First-principles data

formula & symmetry & system & theory & result & experiment \\
\hline
orthorhombic Ag3Cu3SnSb & Pmm2 & -1% biaxial strain in the (001) plane & DFT (PBEsol) & lattice parameter along the a axis 4.414 angstrom; lattice parameter b 5.735 angstrom; lattice parameter c 5.140 angstrom; density 9.631 g cm⁻³; average nearest-neighbour interatomic distance 2.744 angstrom; shortest Ag–X distance (X in the first shell) 2.724 angstrom & - \\
rhombohedral lithium metaniobate & R3c & -0.8% uniaxial strain along [0001] & DFT (PBEsol) & lattice parameter along the a axis 5.144 angstrom; lattice parameter c 13.70 angstrom; density 4.691 g cm⁻³; average nearest-neighbour interatomic distance 1.918 angstrom; shortest Nb–X distance (X in the first shell) 1.885 angstrom; largest Nb–ligand distance in the first coordination shell 2.105 angstrom & unstrained LiNbO3 (R3c): a = 5.148, c = 13.863 Å (hexagonal axes), density = 4.64 g/cm³ (298 K) \\
monoclinic Zr5CN4 & C2/m & +2% biaxial strain in the (100) plane & DFT (r2SCAN) & lattice parameter along the a axis 10.75 angstrom; lattice parameter b 3.331 angstrom; lattice parameter c 8.150 angstrom; density 6.896 g cm⁻³; average nearest-neighbour interatomic distance 2.293 angstrom; shortest C–X distance (X in the first shell) 2.274 angstrom & - \\
orthorhombic MgNbSc2 & Pmm2 & at 8 GPa & DFT (PBEsol) & lattice parameter along the a axis 2.935 angstrom; lattice parameter b 4.745 angstrom; lattice parameter c 5.464 angstrom; density 4.521 g cm⁻³; average nearest-neighbour interatomic distance 2.923 angstrom; mean distance between the niobium site and the 12 closest atoms 2.989 angstrom & - \\
Ta3As5 & Pmmm & at 4 GPa & DFT (r2SCAN) & lattice parameter along the a axis 3.239 angstrom; lattice parameter b 4.435 angstrom; lattice parameter c 9.255 angstrom; density 11.46 g cm⁻³; average nearest-neighbour interatomic distance 2.704 angstrom; shortest Ta–X distance (X in the first shell) 2.628 angstrom & - \\
orthorhombic Ge5Si & Imm2 & - & DFT (r2SCAN) & lattice parameter along the a axis 3.983 angstrom; lattice parameter b 11.94 angstrom; lattice parameter c 5.627 angstrom; density 4.854 g cm⁻³; average nearest-neighbour interatomic distance 2.420 angstrom; shortest Si–X distance (X in the first shell) 2.401 angstrom & - \\
Hf2Zr3Ti2N7 & C2/m & - & DFT (PBEsol) & lattice parameter along the a axis 10.45 angstrom; lattice parameter b 3.147 angstrom; lattice parameter c 9.436 angstrom; density 8.866 g cm⁻³; average nearest-neighbour interatomic distance 2.177 angstrom; β angle of the conventional unit cell 95.55 deg & - \\
trigonal MgCdZn8O10 & P3m1 & +1% uniaxial strain along [1-100] & DFT (PBEsol) & lattice parameter along the a axis 3.287 angstrom; lattice parameter c 26.45 angstrom; density 5.542 g cm⁻³; average nearest-neighbour interatomic distance 1.984 angstrom; shortest O–X distance (X in the first shell) 1.951 angstrom; largest O–ligand distance in the first coordination shell 2.216 angstrom & - \\
monoclinic HfTiIr2Si4 & Pm & +2% biaxial strain in the (001) plane & DFT (PBEsol) & lattice parameter along the a axis 4.781 angstrom; lattice parameter b 3.942 angstrom; lattice parameter c 6.257 angstrom; density 10.18 g cm⁻³; average nearest-neighbour interatomic distance 2.445 angstrom; shortest Si–X distance (X in the first shell) 2.423 angstrom & - \\
orthorhombic BN (boron nitride) & Fmm2 & +1.5% biaxial strain in the (010) plane & rev-vdW-DF2 & lattice parameter along the a axis 2.552 angstrom; lattice parameter b 6.604 angstrom; lattice parameter c 4.413 angstrom; density 2.217 g cm⁻³; average nearest-neighbour interatomic distance 1.472 angstrom; shortest N–X distance (X in the first shell) 1.472 angstrom & unstrained BN (cubic, F-43m): density = 3.49 g/cm³ (polycrystal, compact pressed at 2440 C, no residual graphitic BN, water immersion) \\
PtNi6 & R-3m & spins ferromagnetic & DFT (PBE) & lattice parameter along the a axis 2.584 angstrom; lattice parameter c 42.99 angstrom; density 10.97 g cm⁻³; average nearest-neighbour interatomic distance 2.489 angstrom & - \\
HgZnTe2 & P-4m2 & - & DFT (PBE) & lattice parameter along the a axis 4.517 angstrom; lattice parameter c 6.436 angstrom; density 6.591 g cm⁻³; average nearest-neighbour interatomic distance 2.734 angstrom & - \\
tetragonal Sr2TiSnO6 & I4/m & - & DFT (PBEsol) & lattice parameter along the a axis 5.577 angstrom; lattice parameter c 8.024 angstrom; density 5.825 g cm⁻³; average nearest-neighbour interatomic distance 2.089 angstrom & - \\
cubic K2SnCl6 & Fm-3m & - & DFT (r2SCAN) & lattice parameter along the a axis 9.998 angstrom; density 2.722 g cm⁻³; average nearest-neighbour interatomic distance 2.684 angstrom; shortest interatomic distance involving Sn 2.441 angstrom & a = 10 Å (cubic), density = 2.71 g/cm³ (cubic) \\
orthorhombic MnNi2V3O9 & Cmc21 & - & PBE+U & lattice parameter along the a axis 9.682 angstrom; lattice parameter b 5.926 angstrom; lattice parameter c 11.06 angstrom & - \\
hexagonal tantalum heminitride & P-31m & - & DFT (PBE) & lattice parameter along the a axis 5.316 angstrom; lattice parameter c 4.960 angstrom; density 15.43 g cm⁻³; average nearest-neighbour interatomic distance 2.158 angstrom & a = 5.285, c = 4.919 Å (β); Ta2N (hexagonal): density = 15.86 g/cm³ \\
InSb-IV & Cmcm & +0.8% uniaxial strain along [001] & DFT (PBEsol) & lattice parameter along the a axis 6.021 angstrom; lattice parameter b 6.222 angstrom; lattice parameter c 17.41 angstrom; density 7.227 g cm⁻³; average nearest-neighbour interatomic distance 2.991 angstrom; shortest Sb–X distance (X in the first shell) 2.948 angstrom & unstrained InSb (F-43m): density = 5.76 g/cm³ (solid at its melting point) \\
monoclinic TaSi3C4 & Cm & - & DFT (PBE) & lattice parameter along the a axis 9.743 angstrom; lattice parameter b 2.591 angstrom; lattice parameter c 7.167 angstrom; density 6.016 g cm⁻³; average nearest-neighbour interatomic distance 1.792 angstrom; β angle of the conventional unit cell 107.1 deg & - \\
orthorhombic Ba3B2As4 & P212121 & at 4 GPa & DFT (PBEsol) & lattice parameter along the a axis 4.505 angstrom; lattice parameter b 13.11 angstrom; lattice parameter c 16.33 angstrom; density 5.051 g cm⁻³; average nearest-neighbour interatomic distance 2.263 angstrom; shortest B–X distance (X in the first shell) 1.850 angstrom & - \\
orthorhombic Sr2VCrO5 & Ima2 & - & PBE+U & lattice parameter along the a axis 15.92 angstrom; lattice parameter b 5.738 angstrom; lattice parameter c 5.582 angstrom & - \\
rhombohedral RhCo & R-3m & - & DFT (PBEsol) & lattice parameter along the a axis 2.605 angstrom; lattice parameter c 12.49 angstrom; density 10.99 g cm⁻³; average nearest-neighbour interatomic distance 2.567 angstrom & - \\
orthorhombic Y3ReB7 & Cmcm & - & DFT (PBEsol) & lattice parameter along the a axis 3.501 angstrom; lattice parameter b 15.69 angstrom; lattice parameter c 9.302 angstrom; density 6.872 g cm⁻³; average nearest-neighbour interatomic distance 2.074 angstrom & a = 3.537, b = 15.859, c = 9.396 Å (diffraction, on the paper's own axes) \\
rhombohedral PbBi2TiO6 & R32 & at 6 GPa & DFT (r2SCAN) & lattice parameter along the a axis 5.999 angstrom; lattice parameter c 14.72 angstrom; density 8.354 g cm⁻³; average nearest-neighbour interatomic distance 2.055 angstrom & - \\
GaN (gallium mononitride) & - & - & DFT (PBE) & lattice parameter along the a axis 3.218 angstrom; lattice parameter c 5.243 angstrom; density 5.912 g cm⁻³; average nearest-neighbour interatomic distance 1.967 angstrom; shortest Ga–X distance (X in the first shell) 1.967 angstrom; largest Ga–ligand distance in the first coordination shell 1.975 angstrom & a = 3.189, c = 5.185 Å (300 K), density = 6.1 g/cm³ (hexagonal, 293 K) \\
monoclinic W2Mo2STe7 & Pm & +2% uniaxial strain along [100] & rev-vdW-DF2 & lattice parameter along the a axis 6.156 angstrom; lattice parameter b 3.477 angstrom; lattice parameter c 13.94 angstrom; density 8.262 g cm⁻³; average nearest-neighbour interatomic distance 2.656 angstrom; shortest S–X distance (X in the first shell) 2.419 angstrom & - \\
tetragonal hafnium(IV) oxide & - & -3.6% biaxial strain in the (001) plane & DFT (PBEsol) & lattice parameter along the a axis 3.442 angstrom; lattice parameter c 5.243 angstrom; density 11.25 g cm⁻³; average nearest-neighbour interatomic distance 2.038 angstrom; shortest O–X distance (X in the first shell) 2.038 angstrom; largest O–ligand distance in the first coordination shell 2.622 angstrom & unstrained HfO2 (phase not stated): density = 10.1 g/cm³ \\
hexagonal MoRu3 & P63/mmc & +1.5% biaxial strain in the (0001) plane & DFT (r2SCAN) & lattice parameter along the a axis 5.542 angstrom; lattice parameter c 4.288 angstrom; density 11.62 g cm⁻³; average nearest-neighbour interatomic distance 2.673 angstrom; shortest Ru–X distance (X in the first shell) 2.673 angstrom; largest Ru–ligand distance in the first coordination shell 2.775 angstrom & - \\
monoclinic Cd4HfSnO8 & P2/m & -0.5% biaxial strain in the (010) plane & DFT (PBE) & lattice parameter along the a axis 5.583 angstrom; lattice parameter b 3.250 angstrom; lattice parameter c 10.24 angstrom; density 7.819 g cm⁻³; average nearest-neighbour interatomic distance 2.149 angstrom; shortest Cd–X distance (X in the first shell) 2.253 angstrom & - \\
hexagonal InAlN2 & P-6m2 & at 4 GPa & DFT (r2SCAN) & lattice parameter along the a axis 3.538 angstrom; lattice parameter c 4.552 angstrom; density 5.713 g cm⁻³; average nearest-neighbour interatomic distance 2.043 angstrom; shortest In–X distance (X in the first shell) 2.043 angstrom; largest In–ligand distance in the first coordination shell 2.043 angstrom & - \\
orthorhombic BaSrHf2O6 & Amm2 & - & DFT (PBEsol) & lattice parameter along the a axis 8.241 angstrom; lattice parameter b 5.828 angstrom; lattice parameter c 5.828 angstrom; density 8.044 g cm⁻³; average nearest-neighbour interatomic distance 2.222 angstrom & - \\
rhombohedral BiFe2AlO6 & R3 & -1.6% biaxial strain in the (0001) plane & DFT (PBE) & lattice parameter along the a axis 5.173 angstrom; lattice parameter c 14.38 angstrom; density 6.629 g cm⁻³; average nearest-neighbour interatomic distance 1.970 angstrom; shortest Al–X distance (X in the first shell) 1.946 angstrom; largest Al–ligand distance in the first coordination shell 1.947 angstrom & - \\
orthorhombic Pb2SeTe & Pmc21 & +1.5% biaxial strain in the (100) plane & DFT (PBEsol) & lattice parameter along the a axis 4.394 angstrom; lattice parameter b 4.506 angstrom; lattice parameter c 12.89 angstrom; density 8.080 g cm⁻³; average nearest-neighbour interatomic distance 3.007 angstrom; shortest Te–X distance (X in the first shell) 3.124 angstrom & - \\